Calculated properties

DFT-r2SCAN predicts that Hg7Sn (Fm-3m) has a V/N of 26 Å3/atom.

PET-MAD-S 1.6 (machine-learned potential) gives Mg2Zn2S3Se (Pm) a V/N of 22 Å3/atom.

DFT-HSE06 predicts that NiZrF6 (Fm-3m) (+1.5% biaxial strain in the (001) plane) has a V/N of 17 Å3/atom.

DFT-r2SCAN predicts that RbSrCaO6I (R3) has a V/N of 16 Å3/atom.

DFT-PBEsol predicts that ω-Nb has a V/N of 18 Å3/atom. In experiments on Nb (Im-3m), the volume is 18.56 Å³/atom (diffraction).

r²SCAN+rVV10 predicts that CdZn3S3Te (P3m1) has a V/N of 23 Å3/atom.

DFT-PBEsol predicts that Cu4Zn2Si2Se7S (Pm) has a V/N of 20 Å3/atom.

DFT-HSE06 predicts that ordered Mg0.6Zn0.4Te (I-4m2) has a V/N of 32 Å3/atom.

PET-OMat-S (machine-learned potential) predicts that LaYPt2B2N2 (P4mm) has a V/N of 14 Å3/atom.

r²SCAN0 predicts that Ba2MgS2Br2 (I4/mmm) has a V/N of 29 Å3/atom.

DFT-r2SCAN predicts that TaPdS2 (R-3m) has a V/N of 18 Å3/atom.

DFT-PBEsol gives Zn8Al (I4/mmm) a V/N of 14 Å3/atom.